Calculated properties

Calculations on monoclinic HfSi₃C₂Ge₂ (space group Pm) with SevenNet-l3i5 (machine-learned potential) yield a formation energy of 0.0 eV per atom.
Calculations on CaTlGaN2 (space group Cm) with PBE (remark: doubtful: it includes the strain energy of another functional's geometry) yield a formation energy of -0.2 eV per atom.
With vdW-DF-cx, we obtain for HfGeSi2O8 (space group Imm2) a harmonic average of the effective mass of holes over crystal directions of 1.522 mₑ.
Calculations on tetragonal MnFeNi₂ (space group P4/mmm) (-2% biaxial strain in the (001) plane) with RPBE yield a DOS near E_F (about ±0.4 eV) of 0.958 states/eV per atom, a maximum local spin moment of 3.103 μB, a strain energy per atom of 6.539 meV per atom and a ⟨σ_∥⟩ (tension positive) of -4.536 GPa.
With PBE, we obtain for hexagonal CuMgS₂ (space group P-6m2) a calculated electronic band gap of 0.0 eV.
Calculations on SrMgPt6O8 (space group Pm-3) with PBE yield a formation energy of -1.0 eV per atom.
With rSCAN, we obtain for monoclinic AgCrO₂ (silver chromium dioxide) (space group P2/m) a maximum local spin moment of 2.788 μB.
With LDA, we obtain for hexagonal graphite (carbon) (-1.6% biaxial strain in the (0001) plane) a V/N of 8 A^3/atom. Experiment gives unstrained C (P63/mmc) a volume of 8.82 Å³/atom (diffraction).
Calculations on monoclinic LuTa₃O₉ (space group P2₁/m) (-2.25% biaxial strain in the (100) plane) with r²SCAN yield a strain energy per atom of 13.52 meV per atom and a ⟨σ_∥⟩ (tension positive) of -7.666 GPa.
Calculations on orthorhombic FeB (iron monoboride) (space group Pnma) (+0.5% uniaxial strain along [001]) with MACE-MPA-0 (machine-learned potential) yield a strain energy per atom of 0.221 meV per atom and an axial stress under uniaxial loading (tensile positive) of 1.809 GPa.
Calculations on ScGa4AlN6 (space group P3m1) with PET-MAD-S 1.6 (machine-learned potential) yield a formation energy of -1.0 eV per atom.
With HSE06, we obtain for LaTaO4 (space group P-4m2) a calculated E_g (direct) of 4.016 eV.
Calculations on rhombohedral TiRuO₃ (space group R3c) (-2% biaxial strain in the (0001) plane) with r²SCAN yield a strain energy per atom of 4.966 meV per atom and a ⟨σ_∥⟩ (tension positive) of -3.911 GPa.
With SevenNet-0 (machine-learned potential), we obtain for trigonal Hf₃Mo₂CrN₆ (space group P3m1) (remark: not the ground state) a V/N of 11 A^3/atom.
Calculations on hexagonal CsF (caesium fluoride) (space group P6₃/mmc) with r²SCAN yield a polycrystalline shear modulus in the Voigt-Reuss-Hill approximation of 5.02 GPa, a VRH-averaged elastic modulus E of 13.86 GPa, a ΔE relative to the B1 phase of 46.36 meV per atom and a VRH Poisson's ratio of 0.382. In the lab, CsF (Fm-3m) shows a Poisson's ratio of 0.318 (Voigt-Reuss-Hill average of Haussühl's measured elastic constants). In the lab, CsF (NaCl structure, Fm-3m) shows a shear modulus of 9.61 GPa (polycrystal, 298 K, Voigt-Reuss-Hill average of single-crystal constants, from single-crystal elastic constants) and a Young's modulus of 25.41 GPa (polycrystal, 298 K, Voigt-Reuss-Hill average of single-crystal constants, from single-crystal elastic constants).
With BLYP, we obtain for tetragonal BaYMn₂O₅ (space group P4/mmm) (remark: not the ground state) a magnetization M of 0.9 μB/atom. Measurements on BaYMn2O5 (P4/nmm) find a saturation moment per atom of 0.1056 μB (powder, magnetization).